Calculated properties

compound	symmetry	system	functional	result	measured
Cs2RbCl3	P-3m1, trigonal	-	GGA-PBEsol	atomic volume 39 Å³ per atom	-
SnGe7Si4	P1, triclinic	-	r²SCAN	atomic volume 23 Å³ per atom	-
PdGe	P4/nmm	-	BLYP	atomic volume 18 Å³ per atom	PdGe (Pnma): volume = 15.75 Å³/atom (diffraction)
Ca4H6BrCl	C2/m	+1.5% biaxial strain in the (010) plane, other dimensions held	r²SCAN	mean distance to the closest neighbouring atom 2.422 Å; distance from calcium to the closest atom in its first coordination shell 2.243 Å; maximum first-shell bond length around calcium 2.717 Å	-